PBE predicts that In₅S₅Cl (P2₁/m, no. 11) (+0.75% biaxial strain in the (001) plane) has a unit cell dimension a of 9.144 Å, a unit-cell parameter b of 4.014 Å, a c-axis lattice parameter of 15.22 Å, a theoretical density of 4.585 g/cc, a mean nearest-neighbour (NN) spacing of 2.658 Å and a minimum first-shell distance around S of 2.541 Å. As measured, In5S5Cl (P21/m) has a = 8.927, b = 3.906, c = 14.951 Å (X-ray diffraction, on the paper's own axes).
PBEsol predicts that fcc Er (+1.6% uniaxial strain along [001]) has an electronic density of states near the Fermi level (within about 0.2 eV) of 8.788 states/eV per atom, a DOS spin polarization near EF of -87.04 %, a largest local spin magnetic moment μ_spin of 2.338 μB, an E_strained − E_unstrained of 0.437 meV/atom and a uniaxial stress (+ tensile, − compressive) of 0.248 GPa. When unstrained Er (hcp, P63/mmc) is measured, the ordered moment is 9 μB (for Er, neutron diffraction).
PET-MAD-S 1.6 (machine-learned potential) gives BaAlSiH (P3m1, no. 156) (-2.4% biaxial strain in the (0001) plane, other dimensions held) (remark: without LO-TO splitting) a highest-frequency Γ mode without LO–TO splitting of 1310 cm⁻¹.
HSE06 gives Ti₃SiO₈ (C2/m, no. 12) a theoretical lowest direct band-gap energy E_dir of 2.991 eV.
MACE-MPA-0 (machine-learned potential) gives HfGeSi₂Se₈ (P3m1, no. 156) an average volume per atom of 52 Å3/atom.
AM05 gives wurtzite SiGe (P63mc) an E_f of 0.0 eV per atom.
PBE gives an atomically thin sheet of GeBiSbTe₄ (+4.8% biaxial strain in its plane) a mean nearest-neighbour (NN) spacing of 3.038 Å, a separation of the outermost nuclei along the surface normal of 10.78 Å, a minimum first-shell distance around Ge of 2.889 Å and a longest Ge bond length in the first coordination shell of 2.928 Å.
PBE predicts that Nb₃V₂N₅ (R3̄m, no. 166) (at 2 GPa) has an average volume per atom of 10 Å3/atom.
r²SCAN gives an atomically thin sheet of Zr₃SnS₈ an ionization potential of 6.8 eV.
PBEsol predicts that Cu₂ZnTiS₄ (Pmn2₁, no. 31) has a wavenumber of the lowest-lying optical phonon at the Brillouin zone centre (negative if imaginary) of 52.30 cm⁻¹.
PBEsol predicts that wurtzite InSb (-1.5% biaxial strain in the (0001) plane, other dimensions held) (remark: without LO-TO splitting) has a highest-frequency Γ mode without LO–TO splitting of 182 cm⁻¹. Experiment gives unstrained InSb (F-43m) a highest zone-centre phonon of 184.8 cm⁻¹.
MACE-MPA-0 (machine-learned potential) predicts that Hf₂Ta₃MoC₆ (Cm, no. 8) has a GH of 221.8 GPa and a Young's modulus E in the Hill approximation of 545.8 GPa.
PBEsol predicts that CdAs₂ (I4₁22, no. 98) (+2% biaxial strain in the (001) plane) has an E_strained − E_unstrained of 3.551 meV/atom and a mean in-plane stress σ∥ (positive = tensile) of 1.193 GPa.
PBEsol gives Pb₃Ge₅ (Pm, no. 6) an electronic density of states near the Fermi level (within about 0.2 eV) of 0.303 states/eV per atom.
PBE+D3(BJ) gives LiGaSSe (P3m1, no. 156) an electronic density of states near the Fermi level (within about 0.2 eV) of 0.191 states/eV per atom.
non-SCC DFTB (tight binding) gives willemite-II Si3N4 (I-43d) (+3% uniaxial strain along [001]) an E_strained − E_unstrained of 7.662 meV/atom and a uniaxial stress (+ tensile, − compressive) of 8.813 GPa.